Simulation summary

| Formula | Symmetry | System | expt. | Method | Remark | Result |
|---|---|---|---|---|---|---|
| 2H-barium manganese trioxide | P6₃/mmc | pressurized to 3 GPa | BaMnO3 (P63/mmc) at ambient pressure: volume = 13.54 Å³/atom (diffraction) | PET-OMat-S+D3(BJ) (machine-learned potential) | not the ground state | mean atomic volume 14 Å3/atom |
| AuInSn | Cm | (001)-plane biaxial strain: +1% | - | PBEsol | - | DOS within ~0.2 eV of E_F 0.327 states/eV per atom; ΔE vs. the undeformed cell 1.391 meV atom⁻¹; average in-plane normal stress (+ tensile, − compressive) 0.917 GPa |
| WMoSe2Te2 | Imm2 | +2% uniaxial strain along [001] | - | PBE+D3(BJ) | - | distance from W to its farthest first-shell neighbor 2.733 Å; average Poisson strain -0.346 % |
| SrMnBi₂ | I4̄m2 | +2.25% axial strain along [110] at fixed cross-section | - | PBE | - | calculated band-gap energy 0.0 eV |
| MnSiN₂ (manganese silicon nitride) | Pna2₁ | - | - | PBE | - | magnetization M 0.0 μB/atom |
| HfV₃O₈ | Pm | - | - | PBE | doubtful | maximum atom-resolved spin moment 0.814 μ_B |
| Ga₈PAs₆Sb | Pmm2 | - | - | PBE+D3(BJ) | doubtful: it includes the strain energy of another functional's geometry | heat of formation -0.3 eV per atom |
| rock-salt hafnium(III) nitride | - | - | bulk modulus = 260 GPa | PBE | - | bulk elastic modulus 270 GPa |
| delta-niobium(III) nitride | - | - | volume = 10.57 Å³/atom (diffraction) | PBE | - | mean atomic volume 11 Å3/atom |
| K₂Li₃GaO₄ | P2₁/c | (001)-plane biaxial strain: +0.8% | - | HSE06@PBE | - | calculated E_g^dir 5.031 eV |
| RbLi₆BiO₆ | R3̄m | - | - | PBE | - | single-crystal elastic constant C13 36.07 GPa; single-crystal elastic constant C33 171.4 GPa; single-crystal elastic constant C44 47.15 GPa; Poisson's ratio from the Hill-averaged bulk and shear moduli 0.250; longitudinal sound speed in the polycrystalline material 5.594 km/s; aggregate shear-wave velocity V_S 3.229 km/s |
| LaAlSi | I4₁md | (001)-plane biaxial strain: -1% | - | PBE | - | mean atomic volume 23 Å3/atom |
| MgZn5O6 | P3m1 | -1% uniaxial strain along [1-100] | - | rigid-ion Morse (force field) | - | ΔE vs. the undeformed cell 0.370 meV atom⁻¹; axial stress under uniaxial loading (tensile positive) -1.000 GPa |
| LiAu₂N | P4/mmm | - | - | PBEsol | without LO-TO splitting | top zone-centre optical mode 630 cm⁻¹ |
| InBr (indium monobromide) | - | freestanding sheet | - | HSE06@PBE | - | CBM depth below vacuum 2.5 eV |
| MoP (molybdenum monophosphide) | P6̄m2 | - | volume = 14.35 Å³/atom (diffraction) | PBEsol | - | mean atomic volume 14 Å3/atom |